1. Cd1 Hg1 Te2 in I-42d, (110) slab, 6.9 Å film: HISS calculated VBM–CBM gap 2.0 eV
2. Pb6 Se5 Te1 in Pmmm, neutral vacant selenium site (VSe) (site 1 of 3), 24-atom cell, from the pure elements: MS1 (remark: doubtful: it includes the strain energy of another functional's geometry) E_form 2.3 eV
3. B4 Hf3 Nb3 in Amm2: SCAN (remark: doubtful: it includes the strain energy of another functional's geometry) mixing energy relative to Nb3B2 and Hf3B2 in the P4/mbm structure -20.02 meV atom⁻¹
4. Ru1 Ta3 in Fm-3m, neutral tantalum on the ruthenium site (TaRu), 32-atom cell, Ru-rich: r²SCAN E_form 0.8 eV
5. Co3 Ta1 in P63/mmc, (0001) slab, 10.3 Å film: GGA-PBEsol mean density of states in a window of roughly ±0.2 eV centred on EF 0.843 states/eV per atom, DOS spin polarization near EF -56.85 %, maximum atom-resolved spin moment 1.152 μB
6. Pt4 S3 Se7 Sn1 in P3m1, bromine incorporated on the sulfur sublattice (BrS) (site 2 of 3), 1 in 12: rVV10 mean density of states in a window of roughly ±0.4 eV centred on EF 0.275 states/eV per atom
7. Ge4 Si1 Sn5 in Cm, neutral vacant tin site (VSn) (site 5 of 5), 30-atom cell: r²SCAN average nearest-neighbor outward relaxation at the defect site -0.375 Å, maximum host-atom displacement Δr_max 0.654 Å
8. Al1 N3 Sc2 in Pmmn, zirconium incorporated on the scandium sublattice (ZrSc) (site 2 of 2), 1 in 16: HSE (remark: doubtful: it includes the strain energy of another functional's geometry) substitution energy E_sub 0.6 eV
9. F6 Hf1 K2 in P-62m: SevenNet-l3i5 (machine-learned potential) E_form -3.4 eV atom⁻¹
10. Cd4 Hg1 S2 Se3 in P1, neutral vacant selenium site (VSe) (site 2 of 3), 30-atom cell, from the pure elements: HSE E_form 2.3 eV
11. F2 Ni1 Pd1 in R-3m, (11-20) slab, 5.7 Å film: r²SCAN (remark: doubtful: it includes the strain energy of another functional's geometry) specific surface energy 0.7 J m⁻²
12. C1 Sb2 Ti6 in P-62m, boron incorporated on the carbon sublattice (BC), 1 in 6: GGA-PBEsol substitution energy E_sub -0.6 eV
13. Ge2 Se1 Te1 in Pmc21, 2D sheet, 1 layer: HSE calculated direct band gap 1.266 eV
14. In4GaAs4Sb in Cm, (010) surface, 4.3 Å film: r²SCAN+D3(BJ)-ATM ionization energy 5.2 eV
15. Mg2CdZn3S6 in Cm, neutral Cd interstitial, 24-atom cell, from the pure elements: AM05 E_form 2.9 eV
16. As1 Au1 Ca1 in P63mc: SCAN+rVV10 (remark: doubtful) calculated E_LUMO − E_HOMO 0.000 eV
17. PbCdSn2Se4 in P-1, neutral Cu interstitial, 32-atom cell, from the pure elements: GAM (remark: doubtful: it includes the strain energy of another functional's geometry) E_form 1.9 eV
18. SnReS4 in Pmma, sheet, 1 layer: rev-vdW-DF2 cleavage energy 0.9 J m⁻²
19. ZrO2, (110) film, about 7 Å thick, with S for the outermost O: mBEEF ionization energy 4.2 eV
20. Br3 I1 Mg4 Se2 in Cm: PET-OMAD-S+D3(BJ) (machine-learned potential) incompressibility 34 GPa
21. SnTaNbO6 in Cm: WC (remark: doubtful: it includes the strain energy of another functional's geometry) E_form -2.4 eV atom⁻¹
22. Mo2 S4 Se3 Te1 V2 in Pm: rev-vdW-DF2 E_form -0.8 eV atom⁻¹
23. Cd1 Hg2 Se2 Te1 in Cmc21, (100) slab, 19.8 Å film: HISS calculated VBM–CBM gap 1.3 eV
24. spinel Ag2WO4: SCAN+rVV10 calculated VBM–CBM gap 1.9 eV [experiment: band gap = 3.21 eV (powder, diffuse reflectance)]
25. Cs1 I3 Yb1 in Pnma: HSE (remark: 4f levels left out) calculated VBM–CBM gap 5.2 eV
26. Au4 Cu5 Ti1 in C2/m: LDA mean density of states in a window of roughly ±0.4 eV centred on EF 0.395 states/eV per atom
27. Cu1 Te2 Zn1 in P3m1: r²SCAN a-axis lattice constant 4.176 Å, c-axis lattice parameter 7.057 Å, calculated density 5.984 g cm⁻³, avg. NN distance rNN 2.575 Å, shortest nearest-neighbor distance 2.559 Å
28. Cd5ZnSe4Te2 in Cm, neutral Se vacancy (site 3 of 4), 36-atom cell, from the pure elements: GGA-PBEsol E_form 2.7 eV
29. Nb2VAu2 in I4/mmm, neutral Nb-on-V antisite, 25-atom cell: HSE mean density of states in a window of roughly ±0.4 eV centred on EF 0.530 states/eV per atom
30. Ca2 Ge3 Pd4 Si1 in P-4m2, neutral silicon interstitial (Si_i), 30-atom cell, from the pure elements: GGA-PBEsol (remark: doubtful) E_form 1.5 eV
31. C3 Ta3 W1 in R3m: HSE (remark: doubtful: it includes the strain energy of another functional's geometry) E_form -0.5 eV atom⁻¹
32. Ca2 Ge1 P2 in Cmc21: r²SCAN+D3(BJ) hole conductivity effective mass (directional harmonic mean) 0.256 mₑ